DFT results

HfCl4 [P2/c], -0.5% uniaxial strain along [001]; GLLB-SC (remark: doubtful); hole mass (harmonic mean over directions) 1.784 m_e
t-HfO2; vdW-DF-cx; bulk modulus 220 GPa; vs lab value: HfO2 (PbCl2 type, Pnma): bulk modulus 340 GPa
FeSe [#129]; r2SCAN+rVV10 (remark: doubtful); volume 18.1 Å³ per atom; vs lab value: volume 19.65 Å³/atom (293 K, diffraction)
ordered MoS1.5Se0.5 [#156], -1% axial strain in the [0001] direction; GFN1-xTB (tight binding) (remark: doubtful: it relaxed to a cell whose proportions differ from the given one's by over 8%); volume 18.3 Å³ per atom